[HSE06] Ta2S3 in P21/m, (1 1 0) face, 11.4 Å thick film (remark: doubtful: the gap is so narrow that the bands may be crossed or inverted): calculated E_g^dir = 0.152 eV
[HISS] RbCl2F in Cm: calculated E_g^dir = 5.329 eV
[HSE06] Hg2Zn3Se2Te3 in R3m, (11-20) surface, 4.3 Å film: calculated E_g^dir = 2.494 eV
[HSE12] Pb2SeTe in Pmmn, (100) surface, 8.8 Å film: calculated E_g^dir = 1.462 eV; vs lab value: bulk PbSe0.5Te0.5 (alloy, Fm-3m): band gap 0.3 eV (300 K, optical gap)
[HSE12] SrZrO3 (strontium zirconate) in C2/c: calculated E_g^dir = 6.319 eV
[LDA] Nb3SBr7 in P3m1, atomically thin sheet, thickness of 2 layers (remark: doubtful: the gap is so narrow that the bands may be crossed or inverted): calculated E_g^dir = 0.084 eV
[LDA] Na3H2I in Immm, (1 0 0) face, 8.6 Å thick film: calculated E_g^dir = 3.609 eV
[PBEsol] CsLaTe2 in R-3m, (11-20) face, 7.0 Å thick film: calculated E_g^dir = 1.198 eV